compound; symmetry; measured; method; average volume per atom [Å³ per atom]
Mg11(CN2)9(OH)2Cl2; P-3m1, No. 164; -; r2SCAN+rVV10; 11
LaPt6; R-3m, No. 166; -; r2SCAN+rVV10; 18
vanadia; P4/n, No. 85; V2O5 (Pmmn): volume 12.91 Å³/atom (diffraction); DFT-r2SCAN; 13
Sr3As2S6; C2/c, No. 15; -; optB86b-vdW; 26
ZnMnTeO6; P312, No. 149; -; r2SCAN+U; 11
Ta20W4AsS3; P4mm, No. 99; -; DFT-r2SCAN; 18
CaHf2O5; Cmcm, No. 63; -; DFT-r2SCAN; 14
SrNiP2O7; P21/c; volume 12.49 Å³/atom (diffraction); r2SCAN+U; 13
SnSb2Te; R3m, No. 160; -; r2SCAN+rVV10; 32
Fe4GaSb; P-62m, No. 189; -; DFT-PBEsol; 15
Cu16InB15S32; P-4, No. 81; -; DFT-r2SCAN; 14
CsMg6(BF4)F12; C2/m, No. 12; -; DFT-r2SCAN; 14